## Pb2HgS3 (space group C2/m)
hybrid DFT (HSE06) results
average volume per atom: 26.0 Å³/atom

## Cu2MnSiS4 (space group I-42m)
DFT (PBEsol) results
average volume per atom: 17.8 Å³/atom

## Sc2Se3 (space group Fddd)
hybrid DFT (HSE06) results
average volume per atom: 24.2 Å³/atom

## FeAl3 (space group P4_2/mnm)
DFT (PBEsol) results
average volume per atom: 15.2 Å³/atom

## Ti6AlSnC2 (space group Fm-3m)
r²SCAN-L results
average volume per atom: 14.8 Å³/atom

## HfMoNb (space group P4/nmm)
PET-OMat-S (machine-learned potential) results
average volume per atom: 18.6 Å³/atom

## hexagonal perovskite BaNiO3
hybrid DFT (HSE06) results
average volume per atom: 13.2 Å³/atom
lab value: volume 13.20 Å³/atom (diffraction)

## Nb12Fe2PdRu (space group Fm-3)
OFR2 results
average volume per atom: 16.4 Å³/atom

## BaHBr2 (space group Pm)
PET-OMAD-S+D3(BJ) (machine-learned potential) results
average volume per atom: 27.5 Å³/atom

## HfNb5B4 (space group P4/m)
DFT (r2SCAN) results
average volume per atom: 12.9 Å³/atom

## TaNi2AlGe2 (space group I4mm)
DFT (PBEsol) results
average volume per atom: 13.4 Å³/atom

## Ba2AgSbO6 (space group I4/m)
MACE-MPA-0 (machine-learned potential) results
average volume per atom: 15.7 Å³/atom

## Nb2Co3Ir3 (space group Fmmm)
BEEF-vdW results
average volume per atom: 13.8 Å³/atom

## Li2GeF6 (space group P4_2/mnm)
DFT (r2SCAN) results
average volume per atom: 10.1 Å³/atom
lab value: Li2GeF6 (P321): volume 10.48 Å³/atom (diffraction)

## CsTl2H3F6 (space group C2/m)
DFT (r2SCAN) results
average volume per atom: 20.4 Å³/atom

## Pt5Ni4 (space group C2/m)
r²SCAN+rVV10 results
average volume per atom: 13.3 Å³/atom

## MgPtPdAl (space group F-43m)
MACE-MPA-0 (machine-learned potential) results
average volume per atom: 15.1 Å³/atom

## ZrTa2Ru4Ga (space group C2/m)
DFT (r2SCAN) results
average volume per atom: 15.5 Å³/atom

## ordered Cu2CdSiTe3.5Se0.5 (space group P1)
DFT (PBEsol) results
average volume per atom: 26.8 Å³/atom

## AlSiP (space group Cm)
r²SCAN+D4 results
average volume per atom: 20.3 Å³/atom

## Nb3V3C4 (space group Amm2)
LAK results
average volume per atom: 11.1 Å³/atom

## Sc2As (space group P-62m)
PET-MAD-S 1.6 (machine-learned potential) results
average volume per atom: 19.7 Å³/atom

## ordered InAs0.5Sb0.5 (space group I-42d)
DFT (PBEsol) results
average volume per atom: 31.3 Å³/atom

## Zr2Ti3Al3 (space group F222)
MACE-MPA-0 (machine-learned potential) results
average volume per atom: 18.1 Å³/atom

## TaMo2Se6 (space group Cm)
r²SCAN+D3(BJ) results
average volume per atom: 20.8 Å³/atom

## V4Cu3Ni (space group Fmm2)
SevenNet-l3i5 (machine-learned potential) results
average volume per atom: 12.2 Å³/atom

## K2NaCuF6 (space group Fm-3m)
SevenNet-l3i5 (machine-learned potential) results
remark: not the ground state
average volume per atom: 14.6 Å³/atom

## Cr3MnO8 (space group Cm)
DFT (PBEsol) results
average volume per atom: 10.7 Å³/atom

## Sc2Zn (space group Pnma)
DFT (r2SCAN) results
average volume per atom: 20.5 Å³/atom

## InAl2N3 (space group Cc)
hybrid DFT (HSE06) results
average volume per atom: 11.8 Å³/atom

## In2AlGa3Te5Se (space group Cm)
r²SCAN+D3(BJ) results
average volume per atom: 31.5 Å³/atom

## Ru3Co3Ni2 (space group Pmm2)
PET-OMat-S (machine-learned potential) results
average volume per atom: 12.0 Å³/atom